Simulation summary

Formula, Space group, System, experiment, Method, Remark, Calculated band gap [eV]
monoclinic yttrium oxide, C2/m, -, "Y2O3 (bixbyite, Ia-3): band gap = 5.5 eV", DD-r2SCANH with spin-orbit coupling, -, 6.70
Ba2 F1 N1, R3̄m, -, -, DD-r2SCANH with spin-orbit coupling, -, 2.39
Bi3 Ga1 O6, Cmc2₁, -, -, HSE06, -, 3.61
In1 Mg2 O6 Ta1, R3, -, -, r2SCAN, -, 3.93
tin(IV) sulfite, Pa3̄, no spin, -, HSE06, -, 4.60
Mg2 O3 Zn1, Immm, -, -, r2SCAN+rVV10, -, 3.65
thallium gallium telluride, I4/mcm, -, band gap = 1.2 eV (indirect), HSE06, -, 0.92
B3 Ba3 In1 O9, R3̄, -, -, HSE06, -, 5.46
Pd1 Si2 Y3, Pnma, -, -, HSE06, -, 0.00
Ba3 Ho2 O6, I4/mmm, -, -, DD-RSH-CAM, 4f levels left out, 5.34
Au1 La3 Si3, C2/m, -, -, r2SCAN, -, 0.00
Cu2 In1 S1 Se2, P3̄m1, -, -, HSE06, -, 0.00